Computed values

revPBE predicts that VFeC [P3m1] has a mean atomic volume of 10.4 Å^3/atom.

LDA predicts that pyrite-type FeTe2 [Pa-3] has a mean atomic volume of 19.8 Å^3/atom. In the lab, FeTe2 (Pnnm) shows a volume of 21.44 Å³/atom (diffraction).

RPBE gives ordered Si0.5Ge0.5 [C2/c] a mean atomic volume of 22.9 Å^3/atom.

PBEsol predicts that YInSc2O6 [R32] (at 4 GPa) has a mean atomic volume of 11.9 Å^3/atom.

PET-MAD-S 1.6 (machine-learned potential) gives HfTi2C3 [C2/m] (-1% uniaxial strain along [100]) a mean atomic volume of 10.9 Å^3/atom.

PET-OMAD-S (machine-learned potential) gives Ag1 Au3 In2 [C2/m] (at p = 2 GPa) a mean atomic volume of 18.4 Å^3/atom.

PET-OMat-S (machine-learned potential) predicts that Al2 In4 P3 Sb3 [Cm] (+1.5% equibiaxial strain in (001)) has a mean atomic volume of 29.6 Å^3/atom.

PBEsol gives ordered Ti0.5Hf0.5O2 [F-43m] a mean atomic volume of 26.9 Å^3/atom.

vdW-DF-C09 gives Al1 Ga1 Hf1 Mo1 O8 [Cm] (-1.2% equibiaxial strain in (010)) a mean atomic volume of 12.2 Å^3/atom.

PBEsol predicts that SrRu2NbO6 [Fm-3m] has a mean atomic volume of 11.5 Å^3/atom.

PBEsol predicts that C1 Mo1 W1 [Pnc2] (+3% strain applied along the [100] axis) has a mean atomic volume of 12.4 Å^3/atom.

rigid-ion Morse (force field) gives cubic ZrO2 [Fm-3m] (at 7.5 GPa) a mean atomic volume of 10.8 Å^3/atom. When ZrO2 (Fm-3m) at ambient pressure is measured, the volume is 10.99 Å³/atom (diffraction).

PBE gives Ag1 W3 [P2/m] a mean atomic volume of 16.4 Å^3/atom.

PBE predicts that Co2 Ta1 W2 [I4/mmm] has a mean atomic volume of 14.3 Å^3/atom.

r2SCAN predicts that Al1 Nb1 O8 Zr2 [I-4] (-2% strain applied along the [001] axis) has a mean atomic volume of 10.5 Å^3/atom.

PBE gives tetragonal BaTiO3 (-0.75% equibiaxial strain in (001)) a mean atomic volume of 13.5 Å^3/atom. Measurements on unstrained BaTiO3 (P4mm) find a volume of 12.81 Å³/atom (298 K, diffraction).

rVV10 predicts that Bi2 Ge1 Te4 [R3m] has a mean atomic volume of 34.1 Å^3/atom. In the lab, Bi2 Ge1 Te4 (R-3m) shows a volume of 29.61 Å³/atom (diffraction).

PBE predicts that S1 Zn1 [P3m1] has a mean atomic volume of 20.2 Å^3/atom. Experimentally, S1 Zn1 (8-layer polytype, P63mc) has a volume of 19.71 Å³/atom (diffraction).

MACE-MPA-0 (machine-learned potential) predicts that Ge1 O7 Si1 Y2 [Cm] (-1.5% strain applied along the [001] axis) has a mean atomic volume of 13.9 Å^3/atom.

PBEsol gives In6NP5 [C222] a mean atomic volume of 23.8 Å^3/atom.

rVV10 predicts that Al1 B3 N4 [P-6m2] has a mean atomic volume of 11.0 Å^3/atom.

PET-MAD-S 1.6 (machine-learned potential) predicts that ordered InCl0.75Br0.25 [P4/mmm] (at p = 1.5 GPa) has a mean atomic volume of 27.2 Å^3/atom.

PBE gives La2 Mo1 N2 O2 [P-6m2] (at p = 2.5 GPa) a mean atomic volume of 15.1 Å^3/atom.

revPBE+D3(BJ) predicts that C3 Sn1 [P-6m2] has a mean atomic volume of 14.7 Å^3/atom.